orthorhombic TaMo₂Si₆ (#21) / GGA-PBEsol / θ_D from elastic constants 643.1 K
orthorhombic NbV₂Si₆ (#21) / PET-MAD-S 1.6 (machine-learned potential) (remark: without LO-TO splitting) / highest Γ-point phonon frequency 438 1/cm
cubic double perovskite strontium aluminum niobate, +4.5% [111] uniaxial strain, lateral dimensions fixed / PET-MAD-S 1.6+D3(BJ) (machine-learned potential) / E_strained − E_unstrained 23.45 meV/atom / σ_uniaxial (tensile > 0) 13.73 GPa
NbWS4 (Amm2) / rVV10 / formation energy -1.02 eV/atom
orthorhombic perovskite strontium zirconate (#62), (001) plane strained biaxially by +1% / r²SCAN / cell parameter a 5.898 Å / b-axis length 8.291 Å / lattice parameter c 5.748 Å / density ρ 5.361 g/cm³ / mean nearest-neighbour distance 2.191 Å / shortest bond length from O to its first coordination sphere 2.102 Å; vs observed: SrZrO3 (Pnma): a = 5.817, b = 8.205, c = 5.796 Å (quoted experiment, on the paper's own axes); unstrained SrZrO3 (Pnma): density = 5.45 g/cm³
orthorhombic NiAl₂ (#71) / r2SCAN-L / V/N 13.1 Å3/atom
KVCl6 (R-3) / GGA-PBEsol / calculated smallest direct gap 0.974 eV
rhombohedral ScRhZn₃Cd (#160) / PET-OMAD-S (machine-learned potential) / θ_D from elastic constants 374.1 K
tetrarooseveltite (bismuth arsenate), (110) plane strained biaxially by -1.5% / r2SCAN+D3(BJ)-ATM / minimum optical phonon frequency ω_min at the Γ point (imaginary modes negative) 80.33 1/cm / average high-frequency dielectric constant 4.958 / polarization-averaged long-wavelength refractive index 2.227; vs observed: unstrained BiAsO4 (tetrarooseveltite, scheelite type, I41/a): refractive index = 2.2 (at 589 nm, mean index)
Be2AsN3 (Cmc21) / PET-OMAD-S (machine-learned potential) / arithmetic mean of the Voigt and Reuss shear moduli 141.5 GPa / modulus of elasticity (Hill average) 340.1 GPa / Poisson's ratio (Voigt–Reuss–Hill average) 0.202 / longitudinal wave velocity of the polycrystalline aggregate 9.381 km s⁻¹ / polycrystalline transverse sound velocity 5.734 km s⁻¹ / θ_D from elastic constants 917.2 K
orthorhombic lanthanum gallate (#62), [001]–[010] shear strain: +1.5% / GGA-PBEsol / minimum optical phonon frequency ω_min at the Γ point (imaginary modes negative) 74.90 1/cm
cubic Au₄In₇Cu (#215) / GGA-PBEsol / V/N 22.3 Å3/atom
orthorhombic Al₄P₃As (#38), (010) plane strained biaxially by -4.5% / GFN1-xTB (tight binding) / V/N 20.3 Å3/atom
triclinic Hg₄Zn₄Se₇S (#1) / GGA-PBEsol / V/N 24.9 Å3/atom
monoclinic SnGe₇C₄ (#5) / PET-MAD-S 1.6 (machine-learned potential) / highest Γ-point phonon frequency of the simulation cell 674.9 1/cm
orthorhombic NbTaAl₂ (#65) / GGA-PBEsol / formation energy -0.25 eV/atom
monoclinic Ca₂Mg₄TeS₅ (#12) / r²SCAN / formation energy -1.78 eV/atom
antifluorite lithium telluride, (001) plane strained biaxially by -0.5% / SevenNet-0 (machine-learned potential) / V/N 22.8 Å3/atom; vs observed: unstrained Li2Te (Fm-3m): volume = 22.93 Å³/atom (diffraction)
tetragonal SrCuSF (#129) / HSE / formation energy -2.25 eV/atom
monoclinic calcium peroxide (CaO₂) (#15) / PBE0-1/3 / calculated smallest direct gap 6.993 eV
tetragonal PdAuSn (#107) / GGA-PBEsol / elastic stiffness constant C33 221.2 GPa / elastic stiffness constant C44 21.09 GPa / ħω_p (directional average) 7.014 eV / in-plane Drude plasma frequency 7.103 eV / bare c-axis plasma frequency ω_p,c 6.833 eV / direction-averaged ρλ 10.38 10⁻¹⁶ Ω m²
BaMgTeSe (Pm) / TASK / calculated band gap 3.07 eV
orthorhombic Sc₂GaP (#63) / GGA-PBEsol / K_0 90 GPa
orthorhombic SnSi₃ (#59), (010) plane strained biaxially by -1.5% / B1WC / V/N 22.4 Å3/atom
monoclinic Ca₂ZnN₂ (#12) / r²SCAN (remark: without LO-TO splitting) / highest Γ-point phonon frequency 603 1/cm
rhombohedral Mg₂Zn₃Se₅ (#160) / PET-MAD-S 1.6 (machine-learned potential) / elastic stiffness constant C44 18.85 GPa / Poisson's ratio (Voigt–Reuss–Hill average) 0.310 / longitudinal wave velocity of the polycrystalline aggregate 4.404 km s⁻¹ / polycrystalline transverse sound velocity 2.309 km s⁻¹ / θ_D from elastic constants 266.1 K
tetragonal In₅N₄Sb (#82) / GGA-PBEsol (remark: without LO-TO splitting) / highest Γ-point phonon frequency 516 1/cm
Hf2WN3 (I4/mmm) / SevenNet-l3i5 (machine-learned potential) / V/N 11.5 Å3/atom
CuAl2 (Cmcm) / r²SCAN / density of electronic states g(E) within roughly 0.2 eV on either side of the Fermi level 0.332 states/eV per atom / ħω_p (directional average) 9.721 eV / direction-averaged ρλ 6.495 10⁻¹⁶ Ω m²
HfZnIn2 (P4/mmm) / optB86b-vdW (remark: without LO-TO splitting) / highest Γ-point phonon frequency 175 1/cm
monoclinic Ga₄AsP₃ (#8) / PET-OMAD-S (machine-learned potential) / K_0 75 GPa
Ba5Au2O8 (I4/mmm) / AM05 / calculated smallest direct gap 1.358 eV